Calculated properties

YbSnWO6 [P4mm]
functional: PBEsol
average volume per atom: 13.3 Å³ per atom

NaLaTi2O6 (sodium lanthanum titanate) [Amm2], applied [010]–[001] shear of +3.6%
functional: AM05
remark: doubtful
hole effective mass mh* harmonically averaged over directions: 1.313 mₑ

Ge3Si3N8 [R3], -0.75% uniaxial strain parallel to [0001]
functional: PBEsol
electron effective mass m*: 0.37 mₑ

KNaH4N2 [Pm]
functional: LDA
min. optical phonon freq. at Γ (imag. as negative): -74.15 1/cm
mean clamped-ion dielectric constant: 2.995
directionally averaged long-wavelength refractive index: 1.731

W3ZrSe8 [Pmm2], -0.5% uniaxial strain parallel to [001]
functional: GFN1-xTB (tight binding)
N(E) within ~0.4 eV of EF: 0.314 states/eV per atom
ΔE vs. the undeformed cell: 0.197 meV per atom
longitudinal stress in uniaxial tension (+) or compression (−): -0.608 GPa

Ge2SiC [P-4m2], +2% biaxial strain in the (001) plane, other dimensions held
functional: r2SCAN
N(E) within ~0.2 eV of EF: 0.048 states/eV per atom

WMoS4 [Pmma], at a pressure of 4 GPa
functional: GW (G₀W₀@PBE)
calculated band gap: 0.94 eV
observed: WMoS4 (alloy, P63/mmc) at ambient pressure: band gap = 1.4 eV (photoluminescence at ambient conditions)

NiCoO2 [R-3m], keeping the PtCoO2 lattice
functional: PBE
remark: doubtful
N(E) within ~0.2 eV of EF: 0.719 states/eV per atom
spin polarization near the Fermi level: -18.23 %

PbSi7C8 [P3m1]
functional: HSE06@PBE
calculated band gap: 0.86 eV

MgZnO2 [R3m], (0001) in-plane biaxial strain of +2.4%, no out-of-plane cell relaxation
functional: r2SCAN
static εr: 7.8

4H-silicon carbide [P6_3mc], (0001) in-plane biaxial strain of -2.4%, no out-of-plane cell relaxation
functional: PBE0
calculated direct gap Eg,dir: 5.260 eV
observed: unstrained SiC (3C, F-43m): smallest direct gap = 5.8 eV (X5v-X1c critical point transition, assigned with band calculation, reflectivity)

HfMo2N3 [P-3m1]
functional: PET-OMat-S (machine-learned potential)
min. optical phonon freq. at Γ (imag. as negative): 107.5 1/cm

Na2Si2O5 [Ccc2]
functional: PBE
calculated direct gap Eg,dir: 4.459 eV

Fe6CoPt5 [P4/mmm]
functional: LDA
total magnetic moment per atom: 1.62 μB/atom

HfSn2S5Se, sheet, -0.75% biaxial strain in its plane
functional: PBEsol
ΔE vs. the undeformed cell: 1.413 meV per atom
average in-plane stress (tensile positive): -0.675 N/m

CdBe3F8 [C2/m]
functional: PBEsol
D_calc: 4.404 g/cm3
⟨dNN⟩: 1.719 Å
unit cell dimension a: 8.370 Å
b-axis length: 5.988 Å
unit-cell parameter c: 4.396 Å
angle between the a and c axes of the conventional cell: 94.20 degrees

L10 TiGa, (001) in-plane biaxial strain of +2.4%, no out-of-plane cell relaxation
functional: PBEsol
min. optical phonon freq. at Γ (imag. as negative): 189.0 1/cm

Al3P2As [I-4m2]
functional: rev-vdW-DF2
polycrystalline transverse sound velocity: 4.000 km s⁻¹
θD from the mean sound velocity: 475.5 K

SnGeF8 [C2/m]
functional: LDA
calculated band gap: 3.56 eV

ScGe2SbTe5 [P3m1], biaxially strained by -2% in the (0001) plane
functional: LDA
ΔE vs. the undeformed cell: 6.802 meV per atom
average in-plane stress (tensile positive): -2.008 GPa

α-gallium, +1% uniaxial strain parallel to [010]
functional: PBEsol
unit cell dimension a: 4.534 Å
b-axis length: 7.709 Å
unit-cell parameter c: 4.470 Å
D_calc: 5.929 g/cm3
⟨dNN⟩: 2.502 Å
shortest center-to-vertex distance in the Ga coordination polyhedron: 2.502 Å
observed: Ga (Cmce): a = 4.523, b = 7.661, c = 4.524 Å (diffraction, on the paper's own axes); unstrained Ga (complex, Cmce): density = 5.91 g/cm³ (298 K)

RuCu2Al6 [I4/mmm]
functional: r2SCAN
remark: doubtful: it includes the strain energy of another functional's geometry
formation energy from the elements: -0.25 eV atom⁻¹

NaLi2H3 [P-3m1], +1% uniaxial strain along [11-20]
functional: PBE+D4
mean clamped-ion dielectric constant: 3.708

Zn2InAlO5 [P6_3/mmc]
functional: MACE-MPA-0 (machine-learned potential)
elastic stiffness c44: 42.77 GPa
νH: 0.350
polycrystalline longitudinal elastic wave velocity vl: 6.360 km s⁻¹
polycrystalline transverse sound velocity: 3.054 km s⁻¹
θD from the mean sound velocity: 448.1 K

PdNi3SiGe3 [Pm]
functional: SevenNet-0 (machine-learned potential)
min. optical phonon freq. at Γ (imag. as negative): 70.34 1/cm

NbBr5 (niobium pentabromide) [I4/m]
functional: r2SCAN
calculated direct gap Eg,dir: 1.361 eV

VSnS4 [P3m1], treated as non-magnetic
functional: LDA
energy relative to the ferromagnetically initialized configuration: 72.20 meV per V atom

CaPbTi2O6 [Pmm2], -2.25% uniaxial strain parallel to [010]
functional: PBEsol
average volume per atom: 12.7 Å³ per atom

CdBeSSe [P3m1]
functional: PBEsol
remark: doubtful
static εr: 10.0

CsGeI3 [R3m], +1% biaxial strain in the (11-20) plane
functional: PBEsol
electron effective mass m*: 0.22 mₑ

TiNbMo2N4 [Cm], at a pressure of 3 GPa
functional: LDA
N(E) within ~0.2 eV of EF: 0.444 states/eV per atom

Ni3Sn4 [C2/m], at a pressure of 6 GPa
functional: LAK
N(E) within ~0.2 eV of EF: 0.365 states/eV per atom